At the r2SCAN meta-GGA level, colquiriite-type LiCaCoF6 shows a calculated least direct gap of 2.69 eV.

At the HSE06 hybrid DFT level, LiAg2F4 (I-4) shows a calculated least direct gap of 2.02 eV and a density of 4.58 g/cm³.

According to r2SCAN meta-GGA, Ce3Th2O10 (R-3m) has a calculated least direct gap of 2.23 eV.

According to HSE06 hybrid DFT, LuTeCl (P3m1) has a calculated least direct gap of 3.11 eV.

At the HSE06 hybrid DFT level, Rb2NaTlW2O8 (P-3m1) shows a calculated least direct gap of 6.25 eV, a density of 5.57 g/cm³ and an energy above competing phases of 9 meV/atom.

According to HSEsol, CsIO2F2 (Pca21) has a calculated least direct gap of 5.71 eV, a calculated band gap with spin-orbit coupling of 5.57 eV, a density of 4.49 g/cm³ and an energy above competing phases of -24 meV/atom. When it is measured, the band gap is 4.5 eV (powder).

At the HSE06 hybrid DFT level, PbScO2F (Cmcm) shows a calculated least direct gap of 3.88 eV.

At the r2SCANh level, NaTaN2 (R-3m) shows a calculated least direct gap of 2.85 eV, a calculated band gap with spin-orbit coupling of 2.19 eV, a density of 8.14 g/cm³ and an energy above competing phases of -168 meV/atom.

According to HSE06 hybrid DFT, RbFeBrCl2 (Ibam) has a calculated least direct gap of 3.67 eV.

According to HSE06 hybrid DFT, Al3B2P5O20 (P1) has a calculated least direct gap of 8.20 eV.

According to r2SCAN meta-GGA, CsKMn3S4 (C2/m) has a calculated least direct gap of 2.38 eV.

At the HSE06 hybrid DFT level, Ba6V2W2O17 (P63/mmc) shows a calculated least direct gap of 4.91 eV.